Within r2SCAN meta-GGA, CaAg$_4$Al$_6$ [P-6m2, no. 187] is found to have a cell volume per atom of 18 A^3/atom.
K$_2$UPuO$_6$ [Fm-3m, no. 225] was studied in r2SCAN meta-GGA, where its cell volume per atom equals 16 A^3/atom.
Within r2SCAN meta-GGA, Ti$_6$IrSn$_2$ [P-62m, no. 189] is found to have a cell volume per atom of 18 A^3/atom.
Within r2SCAN meta-GGA, TlGeTaS5 [P-1] is found to have a cell volume per atom of 25 A^3/atom.
La$_2$YRu [Cmcm, no. 63] was studied in r2SCAN meta-GGA, where its cell volume per atom equals 30 A^3/atom.
Experimentally, CaTi2O4 (Cmcm) has a volume of 10.87 Å³/atom (diffraction). Within r²SCAN+U, CaTi2O4 [I41/a] is found to have a cell volume per atom of 13 A^3/atom.
Within r2SCAN meta-GGA, Mg$_4$Rh$_2$In$_3$ [C2/m, no. 12] is found to have a cell volume per atom of 20 A^3/atom.
Within r2SCAN meta-GGA, La$_5$Ni$_2$Ga [I4/mcm, no. 140] is found to have a cell volume per atom of 27 A^3/atom.
CaHfAu$_2$ [P4/mmm, no. 123] was studied in r2SCAN meta-GGA, where its cell volume per atom equals 22 A^3/atom.
Ba2GaNpO6 [Fm-3m] was studied in r2SCAN meta-GGA, where its cell volume per atom equals 14 A^3/atom.
ordered Ba$_{0.5}$Sr$_{0.5}$Sb [Cm, no. 8] was studied in r²SCAN+rVV10, where its cell volume per atom equals 37 A^3/atom.
Experimentally, Li8Be5(BO3)6 (P-1) has a volume of 8.52 Å³/atom (293 K, diffraction). Li$_8$Be$_5$(BO$_3$)$_6$ [P-1, no. 2] was studied in r2SCAN meta-GGA, where its cell volume per atom equals 8 A^3/atom.
BaRb2Se4Sn [I-42m, #121] was studied in r²SCAN+rVV10, where its cell volume per atom equals 33 A^3/atom.
Within r2SCAN meta-GGA, TbAl2 [Fd-3m] is found to have a cell volume per atom of 20 A^3/atom.
Co2MgTi [P4/mmm, #123] was studied in r2SCAN meta-GGA, where its cell volume per atom equals 14 A^3/atom.
Within r2SCAN meta-GGA, Mo$_5$Mn$_5$Si$_6$ [Amm2, no. 38] is found to have a cell volume per atom of 13 A^3/atom.